DFT results

lead metastannate [R-3c, No. 167] was studied in RPA@r2SCAN (remark: doubtful: it includes the strain energy of another functional's geometry), where its enthalpy of formation equals -1.62 eV per atom.
Within DFT (LDA), BaCuGa3 [I4mm, No. 107] (remark: doubtful: it includes the strain energy of another functional's geometry) is found to have an enthalpy of formation of -0.39 eV per atom.
SnSi5 [Imm2, No. 44] was studied in DFT-r2SCAN, where its enthalpy of formation equals 0.08 eV per atom.
Within optB86b-vdW, HfPt2Te6 [R-3, No. 148] is found to have an enthalpy of formation of -0.40 eV per atom.
Within PET-OMAD-S (machine-learned potential), YGa [Cmcm, No. 63] is found to have an enthalpy of formation of -0.70 eV per atom. Measurements on YGa (Cmcm) find a formation enthalpy of -140 kJ/mol (powder, high-temperature direct synthesis calorimetry).
Within DFT-HSE06, CdGeTeO6 [P312] (remark: doubtful: it includes the strain energy of another functional's geometry) is found to have an enthalpy of formation of -1.31 eV per atom.
Within PET-OMAD-S (machine-learned potential), ordered Zr0.5Ti0.5C [Pmmn, No. 59] is found to have an enthalpy of formation of -0.87 eV per atom.
Within mBEEF, ScLaRu2Sn2 [P4mm] (remark: doubtful: it includes the strain energy of another functional's geometry) is found to have an enthalpy of formation of -0.61 eV per atom.
zircon scandium vanadate was studied in DFT (LDA), where its enthalpy of formation equals -3.23 eV per atom.
MgGa2Se2Te2 [C2, No. 5] was studied in DFT-PBEsol, where its enthalpy of formation equals -0.59 eV per atom.
AlRhH6 [R-3m] was studied in DFT-PBEsol, where its enthalpy of formation equals 0.17 eV per atom.
VMoO5 [P4/n] was studied in HSE06+D3(BJ), where its enthalpy of formation equals -2.15 eV per atom.
strontium stannate [C2/m, No. 12] was studied in SevenNet-l3i5+D3(BJ) (machine-learned potential), where its enthalpy of formation equals -2.25 eV per atom.
Within mBEEF, Ni7PdSi4 [I-42m, No. 121] is found to have an enthalpy of formation of -0.40 eV per atom.
Cd2Zn3S4Se [R3m, No. 160] was studied in BLYP+D3(BJ) (remark: doubtful: it includes the strain energy of another functional's geometry), where its enthalpy of formation equals -0.83 eV per atom.
Fe2Co2Ni3Pt [Fmmm, No. 69] was studied in DFT-PBEsol, where its enthalpy of formation equals -0.08 eV per atom.
Within r2SCAN+D3(BJ), Li2SnGeTe4 [Fmm2, No. 42] (remark: doubtful: it includes the strain energy of another functional's geometry) is found to have an enthalpy of formation of -0.49 eV per atom.
CsHSe [P2_1/m, No. 11] was studied in r2SCAN+D3(BJ)-ATM, where its enthalpy of formation equals -0.86 eV per atom. When CsHSe (Pm-3m) is measured, the formation enthalpy is -36.7 kcal/mol (298 K).
InGaPSb [P2221] was studied in DFT-HSE06 (remark: doubtful: it includes the strain energy of another functional's geometry), where its enthalpy of formation equals -0.24 eV per atom.
Within PET-MAD-S 1.6+D3(BJ) (machine-learned potential), Cs2RbKCl4 [P2/m] is found to have an enthalpy of formation of -2.31 eV per atom.
Within DFT-PBEsol, TiAg3S4 [P-43m, No. 215] is found to have an enthalpy of formation of -0.49 eV per atom.
MgZn2Al2O6 [R3m, No. 160] was studied in SevenNet-l3i5 (machine-learned potential), where its enthalpy of formation equals -2.30 eV per atom.
Within DFT-PBEsol, ordered Sn0.75Ge0.25 [Fm-3m, No. 225] is found to have an enthalpy of formation of 0.09 eV per atom.
Within DFT-PBEsol, ordered TaW1.5Mo0.5 [Amm2, No. 38] is found to have an enthalpy of formation of -0.12 eV per atom.
hafnium oxide [Pmn2_1, No. 31] was studied in MS1, where its enthalpy of formation equals -3.63 eV per atom. When HfO2 (monoclinic, P21/c) is measured, the formation enthalpy is -1144.7 kJ/mol (298 K).
Ga2Al5P4As3 [R3m, No. 160] was studied in DFT-r2SCAN, where its enthalpy of formation equals -0.63 eV per atom.
Within DFT-r2SCAN, Mg6Bi2N [Fm-3m] is found to have an enthalpy of formation of -0.36 eV per atom.
Within MS0, Ti6Ru2CoNiCu2 [I4mm] is found to have an enthalpy of formation of -0.45 eV per atom.
Within MACE-MPA-0 (machine-learned potential), Cd2Hg2STe3 [R3m, No. 160] is found to have an enthalpy of formation of -0.31 eV per atom.
Within DFT-HSE06, SrIrCuZn [R3m, No. 160] is found to have an enthalpy of formation of -0.21 eV per atom.
Within r2SCAN+rVV10, Heusler Co2MnSb [Fm-3m, No. 225] is found to have an enthalpy of formation of -0.22 eV per atom.
Within DFT-r2SCAN, Ti2ZrC [C2/m, No. 12] is found to have an enthalpy of formation of -0.54 eV per atom.